When Sc2AlN3 [C2/m] is calculated with DFT (LDA), the formation enthalpy is -2.22 eV/atom.
We ran rVV10 on tetragonal KZnBi [#129] (remark: doubtful: it includes the strain energy of another functional's geometry) and found that its formation enthalpy is -0.27 eV/atom.
We ran DFT-r2SCAN on monoclinic YTaO<sub>4</sub> [#4] and found that its formation enthalpy is -3.48 eV/atom. Experiment gives YTaO4 (M' monoclinic, P2/c) a formation enthalpy of -2067 kJ/mol (powder, 298 K, oxide melt solution calorimetry with literature oxide enthalpies).
We ran WC on monoclinic In<sub>5</sub>GaPAs<sub>5</sub> [#8] and found that its formation enthalpy is -0.21 eV/atom.
When monoclinic PdSeS [#14] is calculated with DFT-PBEsol, the formation enthalpy is -0.29 eV/atom.
When a nanosheet of monoclinic TaSnS<sub>2</sub>Se<sub>2</sub> [#6] (1-layer-thick film) is calculated with DFT (LDA) (remark: doubtful: it includes the strain energy of another functional's geometry), the formation enthalpy is -0.62 eV/atom.
We ran DFT-PBE on Sc6AlGa3N10 [Amm2] and found that its formation enthalpy is -1.17 eV/atom.
When trigonal InGaAlAs<sub>3</sub> [#156] is calculated with PET-OMat-S+D3(BJ) (machine-learned potential), the formation enthalpy is -0.26 eV/atom.